First-principles data

[PET-OMAD-S (machine-learned potential)] NaTlAg₂Te₂ in P3̄m1, No. 164: shear modulus (VRH average) = 14.58 GPa, polycrystalline Young's modulus (Hill) = 38.01 GPa, single-crystal elastic constant C11 = 85.26 GPa, single-crystal elastic constant C12 = 46.56 GPa, single-crystal elastic constant C13 = 19.32 GPa, single-crystal elastic constant C33 = 24.49 GPa
[PET-OMat-S (machine-learned potential)] SrYAu₂Ga₂ in P3̄m1, No. 164: shear modulus (VRH average) = 28.93 GPa, polycrystalline Young's modulus (Hill) = 74.89 GPa, single-crystal elastic constant C11 = 131.2 GPa, single-crystal elastic constant C12 = 53.17 GPa, single-crystal elastic constant C13 = 31.51 GPa, single-crystal elastic constant C33 = 77.81 GPa
[PET-MAD-S 1.6 (machine-learned potential)] CsTlCuAgBr3Cl in P1: shear modulus (VRH average) = 4.20 GPa, polycrystalline Young's modulus (Hill) = 11.10 GPa, maximum phonon frequency at Γ (simulation cell) = 368.3 1/cm, energy of mixing ΔE_mix (reference states: CsTlCu₂Br₃Cl and CsTlAg₂Br₃Cl, both in space group P1) = -1.382 meV/atom, Poisson's ratio νH in the Hill approximation = 0.323, longitudinal acoustic velocity (polycrystalline average) = 1.845 km/s
[PET-MAD-S 1.6 (machine-learned potential)] ScTi₂Al₄ in I4/mmm, No. 139: shear modulus (VRH average) = 61.63 GPa, polycrystalline Young's modulus (Hill) = 150.8 GPa, single-crystal elastic constant C11 = 176.0 GPa, single-crystal elastic constant C12 = 66.16 GPa, single-crystal elastic constant C13 = 57.21 GPa, single-crystal elastic constant C33 = 120.0 GPa
[MACE-MPA-0 (machine-learned potential)] Rb₃InP₂ in Ibam, No. 72: shear modulus (VRH average) = 6.29 GPa, polycrystalline Young's modulus (Hill) = 16.77 GPa, Poisson's ratio νH in the Hill approximation = 0.334, longitudinal acoustic velocity (polycrystalline average) = 2.729 km/s, shear sound speed (polycrystalline) = 1.363 km/s, elastic Debye temperature θD = 138.6 K
[PET-OMat-S+D3(BJ) (machine-learned potential)] Ag2ZnSiSe3S in Pmn21: shear modulus (VRH average) = 18.01 GPa, polycrystalline Young's modulus (Hill) = 49.06 GPa, maximum phonon frequency at Γ (simulation cell) = 484.2 1/cm, energy of mixing ΔE_mix (reference states: Ag₂ZnSiS₄ and Ag₂ZnSiSe₄, both in space group Pmn21) = -4.339 meV/atom, Poisson's ratio νH in the Hill approximation = 0.362, longitudinal acoustic velocity (polycrystalline average) = 3.991 km/s
[PET-MAD-S 1.6 (machine-learned potential)] chalcopyrite zinc silicon nitride: shear modulus (VRH average) = 121.3 GPa, polycrystalline Young's modulus (Hill) = 303.8 GPa, single-crystal elastic constant C11 = 310.4 GPa, single-crystal elastic constant C12 = 145.3 GPa, single-crystal elastic constant C13 = 160.2 GPa, single-crystal elastic constant C33 = 290.3 GPa
[AM05] Ba₄N₂HI in R3̄m, No. 166: shear modulus (VRH average) = 19.03 GPa, polycrystalline Young's modulus (Hill) = 48.51 GPa, single-crystal elastic constant C11 = 66.57 GPa, single-crystal elastic constant C12 = 25.43 GPa, single-crystal elastic constant C13 = 19.52 GPa
[PET-OMat-S (machine-learned potential)] La4Pt2Cu5Ag in Fmm2: shear modulus (VRH average) = 16.27 GPa, polycrystalline Young's modulus (Hill) = 45.46 GPa, maximum phonon frequency at Γ (simulation cell) = 200.9 1/cm, Poisson's ratio νH in the Hill approximation = 0.397, longitudinal acoustic velocity (polycrystalline average) = 3.317 km/s, shear sound speed (polycrystalline) = 1.372 km/s
[DFT-PBEsol] Nb₇Pt in P4/mmm, No. 123: shear modulus (VRH average) = 70.69 GPa, polycrystalline Young's modulus (Hill) = 189.9 GPa, single-crystal elastic constant C11 = 306.7 GPa, single-crystal elastic constant C12 = 146.3 GPa, single-crystal elastic constant C13 = 149.2 GPa, single-crystal elastic constant C33 = 316.7 GPa
[DFT-PBEsol] CaLaCu₂As₂ in P3̄m1, No. 164: shear modulus (VRH average) = 50.91 GPa, polycrystalline Young's modulus (Hill) = 126.2 GPa, single-crystal elastic constant C11 = 180.9 GPa, single-crystal elastic constant C12 = 57.58 GPa, single-crystal elastic constant C13 = 43.47 GPa, single-crystal elastic constant C33 = 104.1 GPa
[DFT (r2SCAN)] alpha-quartz SiO2 in P3221, at 3 GPa: shear modulus (VRH average) = 44.96 GPa, polycrystalline Young's modulus (Hill) = 105.5 GPa, single-crystal elastic constant C11 = 95.65 GPa, single-crystal elastic constant C12 = 27.44 GPa, single-crystal elastic constant C13 = 26.74 GPa; vs measured: SiO2 (P3221) at ambient pressure: shear modulus 44.1 GPa (single crystal, Hill average of measured single-crystal constants); SiO2 (alpha quartz, P3121) at ambient pressure: C12 6.99 GPa (single crystal), C13 11.91 GPa (single crystal); SiO2 (quartz, P3121) at ambient pressure: Young's modulus 76 GPa (single crystal, whisker, tensile along whisker axis), C11 86 GPa (single crystal, adiabatic)
[rVV10] V₂W₂O₁₁ in R3̄m, No. 166: shear modulus (VRH average) = 25.86 GPa, polycrystalline Young's modulus (Hill) = 68.41 GPa, single-crystal elastic constant C11 = 162.8 GPa, single-crystal elastic constant C12 = 84.61 GPa, single-crystal elastic constant C13 = 35.34 GPa
[PET-OMAD-S (machine-learned potential)] WV2SiC4 in P3m1: shear modulus (VRH average) = 65.50 GPa, polycrystalline Young's modulus (Hill) = 178.7 GPa, single-crystal elastic constant C11 = 317.7 GPa, single-crystal elastic constant C12 = 161.2 GPa, single-crystal elastic constant C13 = 166.6 GPa, single-crystal elastic constant C33 = 354.2 GPa
[MACE-MPA-0 (machine-learned potential)] K2CaZn2Te4 in C2/m: shear modulus (VRH average) = 9.40 GPa, polycrystalline Young's modulus (Hill) = 24.04 GPa, Poisson's ratio νH in the Hill approximation = 0.278, longitudinal acoustic velocity (polycrystalline average) = 2.733 km/s, shear sound speed (polycrystalline) = 1.515 km/s, elastic Debye temperature θD = 154.8 K
[PET-OMAD-S (machine-learned potential)] Zr3MoC2N2 in P-6m2: shear modulus (VRH average) = 148.4 GPa, polycrystalline Young's modulus (Hill) = 371.2 GPa, single-crystal elastic constant C11 = 452.4 GPa, single-crystal elastic constant C12 = 149.4 GPa, single-crystal elastic constant C13 = 133.3 GPa, single-crystal elastic constant C33 = 496.6 GPa
[PET-OMat-S+D3(BJ) (machine-learned potential)] Ga₆Se₅S in Cm, No. 8: shear modulus (VRH average) = 18.05 GPa, polycrystalline Young's modulus (Hill) = 45.28 GPa, maximum phonon frequency at Γ (simulation cell) = 311.8 1/cm, energy of mixing ΔE_mix (reference states: GaS and GaSe, both in space group R3̄m) = 2.661 meV/atom, Poisson's ratio νH in the Hill approximation = 0.254
[MACE-MPA-0 (machine-learned potential)] IrNi in Pmmn: shear modulus (VRH average) = 118.6 GPa, polycrystalline Young's modulus (Hill) = 312.4 GPa, Poisson's ratio νH in the Hill approximation = 0.317, longitudinal acoustic velocity (polycrystalline average) = 5.242 km/s, shear sound speed (polycrystalline) = 2.712 km/s, elastic Debye temperature θD = 385.2 K
[PET-OMAD-S (machine-learned potential)] ZnCuSn2P3Sb in P1: shear modulus (VRH average) = 23.19 GPa, polycrystalline Young's modulus (Hill) = 62.34 GPa, Poisson's ratio νH in the Hill approximation = 0.344, longitudinal acoustic velocity (polycrystalline average) = 4.336 km/s, shear sound speed (polycrystalline) = 2.113 km/s, elastic Debye temperature θD = 247.7 K
[PET-OMAD-S (machine-learned potential)] CuNbAl₂ in P4/mmm, No. 123: shear modulus (VRH average) = 82.42 GPa, polycrystalline Young's modulus (Hill) = 204.7 GPa, single-crystal elastic constant C11 = 218.4 GPa, single-crystal elastic constant C12 = 94.48 GPa, single-crystal elastic constant C13 = 79.55 GPa, single-crystal elastic constant C33 = 243.9 GPa
[DFT-PBEsol] In₂Al₂PSbAs₂ in Pm, No. 6: shear modulus (VRH average) = 30.92 GPa, polycrystalline Young's modulus (Hill) = 79.46 GPa, maximum phonon frequency at Γ (simulation cell) = 382.9 1/cm, energy of mixing ΔE_mix (reference states: In₂Al₂PAs₃ and In₂Al₂PSb₃, both in space group Pmm2) = 16.25 meV/atom, Poisson's ratio νH in the Hill approximation = 0.285, calculated Vickers hardness (empirical relation) = 4.669 GPa
[PET-OMat-S (machine-learned potential)] Ti₂NiSi₂ in P4/mbm, No. 127: shear modulus (VRH average) = 96.94 GPa, polycrystalline Young's modulus (Hill) = 239.9 GPa, single-crystal elastic constant C11 = 264.0 GPa, single-crystal elastic constant C12 = 91.28 GPa, single-crystal elastic constant C13 = 112.1 GPa, single-crystal elastic constant C33 = 214.9 GPa
[PET-OMat-S (machine-learned potential)] Y4GaPS2 in P2/m: shear modulus (VRH average) = 43.58 GPa, polycrystalline Young's modulus (Hill) = 109.7 GPa, Poisson's ratio νH in the Hill approximation = 0.258, longitudinal acoustic velocity (polycrystalline average) = 5.306 km/s, shear sound speed (polycrystalline) = 3.029 km/s, elastic Debye temperature θD = 353.7 K
[PET-OMAD-S (machine-learned potential)] Al₃InPAsSb₂ in Amm2, No. 38: shear modulus (VRH average) = 28.95 GPa, polycrystalline Young's modulus (Hill) = 74.41 GPa, Poisson's ratio νH in the Hill approximation = 0.285, calculated Vickers hardness (empirical relation) = 4.371 GPa, longitudinal acoustic velocity (polycrystalline average) = 4.741 km/s, shear sound speed (polycrystalline) = 2.599 km/s
[PBEsol+D3(BJ)+SOC] SrLu2S2H4 in I4/mmm: shear modulus (VRH average) = 63.33 GPa, polycrystalline Young's modulus (Hill) = 151.8 GPa, single-crystal elastic constant C11 = 173.9 GPa, single-crystal elastic constant C12 = 38.42 GPa, single-crystal elastic constant C13 = 49.15 GPa, single-crystal elastic constant C33 = 135.9 GPa
[PET-OMat-S (machine-learned potential)] La₂NdYPd₄ in Cm, No. 8: shear modulus (VRH average) = 17.73 GPa, polycrystalline Young's modulus (Hill) = 49.01 GPa, maximum phonon frequency at Γ (simulation cell) = 136.5 1/cm, Poisson's ratio νH in the Hill approximation = 0.382, longitudinal acoustic velocity (polycrystalline average) = 3.433 km/s, shear sound speed (polycrystalline) = 1.501 km/s
[DFT-PBEsol] Be₂GeTiP₄ in I4̄, No. 82: shear modulus (VRH average) = 25.35 GPa, polycrystalline Young's modulus (Hill) = 69.21 GPa, single-crystal elastic constant C11 = 111.7 GPa, single-crystal elastic constant C12 = 71.16 GPa, single-crystal elastic constant C13 = 70.54 GPa
[DFT-PBEsol] Zn₂PBr in P4̄m2, No. 115: shear modulus (VRH average) = 23.12 GPa, polycrystalline Young's modulus (Hill) = 60.25 GPa, single-crystal elastic constant C11 = 106.4 GPa, single-crystal elastic constant C12 = 22.76 GPa, single-crystal elastic constant C13 = 36.89 GPa
[PET-OMAD-S+D3(BJ) (machine-learned potential)] K₄HgSb₂ in R3̄m, No. 166: shear modulus (VRH average) = 6.67 GPa, polycrystalline Young's modulus (Hill) = 17.50 GPa, single-crystal elastic constant C11 = 26.09 GPa, single-crystal elastic constant C12 = 10.73 GPa, single-crystal elastic constant C13 = 7.31 GPa, single-crystal elastic constant C33 = 36.68 GPa
[DFT-PBEsol] MgHfF6 in Fm-3m: shear modulus (VRH average) = 38.27 GPa, polycrystalline Young's modulus (Hill) = 98.80 GPa, single-crystal elastic constant C11 = 192.8 GPa, single-crystal elastic constant C12 = 21.59 GPa, single-crystal elastic constant C44 = 20.80 GPa
[PET-OMat-S (machine-learned potential)] TaMoRhPt in Pmmm, No. 47: shear modulus (VRH average) = 115.9 GPa, polycrystalline Young's modulus (Hill) = 299.9 GPa, Poisson's ratio νH in the Hill approximation = 0.294, longitudinal acoustic velocity (polycrystalline average) = 5.086 km/s, shear sound speed (polycrystalline) = 2.748 km/s, elastic Debye temperature θD = 365.9 K
[MACE-MPA-0 (machine-learned potential)] LaNi₄In in F4̄3m, No. 216: shear modulus (VRH average) = 45.54 GPa, polycrystalline Young's modulus (Hill) = 121.3 GPa, single-crystal elastic constant C11 = 166.1 GPa, single-crystal elastic constant C12 = 96.96 GPa, single-crystal elastic constant C44 = 54.79 GPa, Poisson's ratio νH in the Hill approximation = 0.332